A15 V3Sb (Pm-3n, cubic) by PBEsol (remark: doubtful) → N(E) within ~0.2 eV of EF 0.608 states/eV per atom
TaNbS3Se (P3m1, trigonal), +1.6% biaxial strain in the (0001) plane, other dimensions held by LDA (VWN) → N(E) within ~0.2 eV of EF 0.864 states/eV per atom
CuIn2Sn2 (I4/mmm, tetragonal) by optB88-vdW → N(E) within ~0.2 eV of EF 0.439 states/eV per atom
V2O3 (R-3m, rhombohedral) by PBEsol → N(E) within ~0.2 eV of EF 0.417 states/eV per atom
FeNi2O3 (P-3m1, trigonal), -0.8% biaxial strain in the (10-10) plane by vdW-DF-C09 (remark: not the ground state) → N(E) within ~0.2 eV of EF 1.040 states/eV per atom, spin polarisation of the electronic states near the Fermi level -37.09 %, maximum local spin moment 3.520 Bohr magnetons, E(ε) − E(0) 0.715 meV atom⁻¹, average in-plane stress (tensile positive) -1.457 GPa
NbMoCo6 (P-6m2, hexagonal), -2.4% uniaxial strain along [11-20] by PBE → N(E) within ~0.2 eV of EF 0.832 states/eV per atom, spin polarisation of the electronic states near the Fermi level 6.54 %, maximum local spin moment 0.438 Bohr magnetons, E(ε) − E(0) 7.635 meV atom⁻¹, uniaxial stress (+ tensile, − compressive) -8.715 GPa
Pd2GeSi (P21/m, monoclinic), on the lattice of Ni2GeSi by PBEsol → N(E) within ~0.2 eV of EF 0.216 states/eV per atom
rock salt HfN (Fm-3m, cubic) by WC → N(E) within ~0.2 eV of EF 0.305 states/eV per atom, Fermi-surface average of vF 10.85 10⁵ m/s
ZnGeN2 (P-6m2, hexagonal), at 1 GPa by vdW-DF-cx → N(E) within ~0.2 eV of EF 0.384 states/eV per atom
ZrTiMo2Si4 (Pmm2), +1% uniaxial strain along [001] by PBEsol → N(E) within ~0.2 eV of EF 0.616 states/eV per atom
GdN (Fm-3m, cubic) by PBEsol → N(E) within ~0.2 eV of EF 0.059 states/eV per atom, spin polarisation of the electronic states near the Fermi level 72.42 %, maximum local spin moment 6.810 Bohr magnetons [experiment: GdN (Fm-3m): ordered moment 7 μB (film, 79.4 nm, for Gd, SQUID saturation magnetisation)]
Nb2CIn MAX phase by r2SCAN → N(E) within ~0.2 eV of EF 0.434 states/eV per atom
B2 CoAl (Pm-3m), +2% biaxial strain in the (001) plane by PBE → N(E) within ~0.2 eV of EF 0.484 states/eV per atom, Fermi-surface average of vF 2.694 10⁵ m/s, E(ε) − E(0) 9.064 meV atom⁻¹, average in-plane stress (tensile positive) 6.130 GPa
TlGaPAs (R3m, rhombohedral) by PW91 (remark: doubtful) → N(E) within ~0.2 eV of EF 0.060 states/eV per atom
Ge5Si2C (P3m1, trigonal) by r2SCAN → N(E) within ~0.2 eV of EF 0.058 states/eV per atom
Ag3Au3Sn2 (R3m) by PBE → N(E) within ~0.2 eV of EF 0.275 states/eV per atom
MnFe2Ni3 (P2/m, monoclinic) by PBE → N(E) within ~0.2 eV of EF 0.769 states/eV per atom, spin polarisation of the electronic states near the Fermi level -27.65 %, maximum local spin moment 3.133 Bohr magnetons
Co2PdPtNi2 (P3m1, trigonal), +1.6% uniaxial strain along [0001] by PBEsol → N(E) within ~0.2 eV of EF 1.182 states/eV per atom, spin polarisation of the electronic states near the Fermi level -70.69 %, maximum local spin moment 1.871 Bohr magnetons, E(ε) − E(0) 3.067 meV atom⁻¹, uniaxial stress (+ tensile, − compressive) 5.131 GPa
CaNi2GaSi (I4mm) by PBE → N(E) within ~0.2 eV of EF 0.627 states/eV per atom
hcp Sn (P63/mmc) by PBE+rVV10L → N(E) within ~0.2 eV of EF 0.522 states/eV per atom
PtAgCu2 (Pmm2, orthorhombic) by r2SCAN → N(E) within ~0.2 eV of EF 0.324 states/eV per atom, Fermi-surface average of vF 7.332 10⁵ m/s
MnB2 (P6/mmm, hexagonal) by optB88-vdW (remark: not the ground state) → N(E) within ~0.2 eV of EF 0.330 states/eV per atom, Fermi-surface average of vF 4.691 10⁵ m/s, spin polarisation of the electronic states near the Fermi level 0.97 %, maximum local spin moment 1.817 Bohr magnetons [experiment: ordered moment 2.6 μB (for Mn, 77 K)]
L10 PtZn, -2.4% biaxial strain in the (001) plane by PW91 → N(E) within ~0.2 eV of EF 0.249 states/eV per atom, Fermi-surface average of vF 11.01 10⁵ m/s
Fe5Co2MnNi2 (P4/mmm, tetragonal) by PBE → N(E) within ~0.2 eV of EF 1.121 states/eV per atom, spin polarisation of the electronic states near the Fermi level -42.83 %, maximum local spin moment 2.774 Bohr magnetons